First-principles data

formula; symmetry; case; method; result; measured
zinc phosphorus triselenide; R-3; -; r2SCAN+rVV10; volume per atom 22.8 Å^3/atom; -
PbPt3O7; R-3; -; r²SCAN; "ρ 8.97 g/cm^3; ΔE vs. competing phases 49 meV/atom; E_coh 4.34 eV per atom"; -
Ti5Ga2C3; R-3m; spin-orbit: if heavy; r²SCAN; r2SCAN resistivity of a square wire of width 8 nm at 300 K, including any spin-orbit correction 21.7 μΩ-cm; -
gamma-cobalt(II) metavanadate; P-1; -; r2SCAN+U; "mean free path at which the normalized cumulative κph reaches 0.5 at 300 K in r²SCAN+U BTE calculations 26.0 nm; Γ_4ph/Γ_total of heat-carrying phonons at 300 K (r2SCAN+U, BTE) 7.1 %"; -
Zn2InNS2; Imm2; -; r2SCAN+rVV10; B0 97 GPa; -
CsIr2As2; I4/mmm; -; r²SCAN; heat of formation -0.57 eV per atom; -
Cu6HfTaTe7I; R3m; -; r2SCAN+rVV10; B0 34 GPa; -
NaLa2BiSeS; P-3m1; -; rev-vdW-DF2; volume per atom 29.8 Å^3/atom; -
La3Cu3Sb4; I-43d; -; strained cells' stresses (r2SCAN); longitudinal elastic constant supplied to AMSET 129 GPa; -
Ba3WC3; P6_3; -; r²SCAN; heat of formation 0.39 eV per atom; -
GeB2Te; I-42d; temperature: 300, mass of: B, mass: 28.0; Boltzmann equation in the hybrid HSE06, with B's mass set to 28; "direction-averaged lattice thermal conductivity κ_lat at 300 K from the HSE06 phonon BTE with one element's atomic mass altered 67.51 W/m·K; κL along the highest-κL direction with one element's mass modified (BTE, HSE06, 300 K) 68.24 W/m·K; smallest eigenvalue of κ_lat (HSE06, phonon BTE, T = 300 K, one element's mass altered) 66.06 W/m·K; ratio of maximum to minimum directional lattice thermal conductivity at 300 K from the Boltzmann transport equation with HSE06 and a modified atomic mass for one element 1.03; directionally averaged lattice thermal conductivity of the isotopically pure crystal at 300 K from the Boltzmann transport equation using HSE06, with an altered atomic mass for one element 80.34 W/m·K; phonon ⟨Γ/ω⟩ at 300 K (HSE06, BTE, modified mass for one element) 0.24 %"; -
MgSnAsP; I2_12_12_1; -; r2SCAN+rVV10; B0 59 GPa; -
Sc2ReAl(210) surface; Fm-3m; -; r²SCAN; vacuum work function 3.51 eV; -
Li2Mo6N9H; P3m1; -; r²SCAN; "ρ 6.93 g/cm^3; E_coh 5.23 eV per atom; N(EF) 0.22 per eV per atom"; -
Li4CoH4; I4/m; -; r²SCAN; magnetic moment 0.11 μB per atom; -
BeS2; Pa-3; -; HSE06, of the electrons alone, at long wavelengths; "birefringence Δn 0.000; refractive index (RI) 2.776"; -
ScAl2N3; Pmn2_1; -; r²SCAN; volume per atom 11.0 Å^3/atom; -
TiTaRe2; P4/mmm; -; r²SCAN; heat of formation -0.50 eV per atom; -
Zn5Ga12O2N14; Pnnm; -; r²SCAN; "shear modulus 83 GPa; elastic modulus 214 GPa"; -
Ba3PdO4; Immm; -; r2SCAN+rVV10; "ρ 6.71 g/cm^3; ΔE vs. competing phases -10 meV/atom; E_coh 5.23 eV per atom"; -
PaTa2B3O12; P-1; -; HSE06; calculated bandgap 4.81 eV; -
Sr3Ti2Ge(BO3)6; P-1; -; r²SCAN; "shear modulus 57 GPa; elastic modulus 148 GPa"; -
chloromagnesite (anhydrous magnesium chloride); -; -; r2SCAN+rVV10; volume per atom 22.1 Å^3/atom; volume 21.88 Å³/atom (diffraction)
Be2PH; Cmcm; -; r2SCAN+rVV10; heat of formation -0.20 eV per atom; -